{"formula": "Mn3CuN (manganese copper nitride)", "sg": "R-3m", "xc": "DFT (r2SCAN)", "remark": "not the ground state", "magnetic moment [μB per atom]": 1.96}
{"formula": "LiNO3 (lithium nitrate)", "sg": "R-3c", "xc": "DFT (PBEsol)", "lattice constant a [Å]": 4.689, "lattice constant c [Å]": 14.88, "experiment": "a = 4.692, c = 15.215 Å (single crystal, single-crystal X-ray diffraction)"}
{"formula": "TlI (thallous iodide)", "sg": "Fm-3m", "case": "substitutional Se impurity at the I site, 1 in 16", "xc": "DFT (PBE)", "computed widest gap near the Fermi level [eV]": 1.883, "computed gap between filled and empty levels [eV]": 0.000, "experiment": "undoped TlI (Cmcm): band gap = 2.79 eV"}
{"formula": "HfZr2CN2", "sg": "Imm2", "case": "(010) face, 4.6 Å film", "xc": "DFT (PBE)", "work function [eV]": 2.48}
{"formula": "Pt2Si", "sg": "I4/mmm", "case": "neutral Pt-on-Si antisite, 24-atom cell, Si-rich", "xc": "SevenNet-l3i5 (machine-learned potential)", "remark": "doubtful", "formation energy [eV]": 3.53}
{"formula": "Cr2C (dichromium carbide)", "sg": "P-3m1", "case": "(10-10) face, 7.3 Å film", "xc": "SevenNet-l3i5 (machine-learned potential)", "surface energy [J/m²]": 3.00}
{"formula": "fluorite-type Al2Cu", "sg": "Fm-3m", "case": "(111) face, 16.5 Å film", "xc": "DFT (r2SCAN)", "mean distance to the nearest neighbour [Å]": 2.467, "distance between the film's outermost nuclei [Å]": 14.66, "shortest distance between two atoms [Å]": 2.434}
{"formula": "InGa5Se4S2", "sg": "Cm", "xc": "DFT (LDA)", "hole mass (harmonic mean over directions) [m_e]": 0.208}
{"formula": "Al2B3P5", "sg": "Cm", "case": "(010) surface, 5.1 Å film", "xc": "HSE06@PBE", "electron affinity [eV]": 4.73}
{"formula": "ordered InTe0.5Se0.5", "sg": "R3m", "xc": "PBE+D3(BJ)", "formation energy [eV per atom]": -0.37}
{"formula": "In2SbBi", "case": "(11-20) film, about 7 Å thick ({110} on the underlying cubic axes), with P for the outermost Bi", "xc": "DFT (LDA)", "ionization energy [eV]": 5.03}
{"formula": "FeNiB2", "sg": "Amm2", "xc": "DFT (PBE)", "lattice constant a [Å]": 2.995, "lattice constant b [Å]": 2.913, "lattice constant c [Å]": 7.349, "density [g/cm³]": 7.052, "mean distance to the nearest neighbour [Å]": 1.963, "shortest distance between two atoms [Å]": 1.819}